{"formula": "ReSTe", "sg": "P-1, No. 2", "xc": "PET-MAD-S 1.6+D3(BJ) (machine-learned potential)", "volume [Å3/atom]": 21.8, "measured": "ReSTe (F-43m): volume 21.11 Å³/atom (296 K, diffraction)"}
{"formula": "BaCdOS", "sg": "P63mc", "xc": "PBEsol", "volume [Å3/atom]": 23.3}
{"formula": "Ca2ZnCdAs2", "sg": "P2/m", "xc": "PBEsol", "volume [Å3/atom]": 23.7}
{"formula": "Br2GeI2Rb2", "sg": "I4/mmm, No. 139", "xc": "HSE06", "volume [Å3/atom]": 40.3}
{"formula": "Al2Ir3Mn", "sg": "P-3m1, No. 164", "xc": "PBEsol", "volume [Å3/atom]": 13.4}
{"formula": "ordered LaTa2Si0.5Ge1.5C", "sg": "I4mm, No. 107", "xc": "PBEsol", "volume [Å3/atom]": 17.7}
{"formula": "CaRhZn2", "sg": "Cmcm, No. 63", "xc": "PET-OMat-S (machine-learned potential)", "volume [Å3/atom]": 19.3}
{"formula": "Si5Ta2Zr4", "sg": "C2/m, No. 12", "xc": "HSE06", "volume [Å3/atom]": 19.5}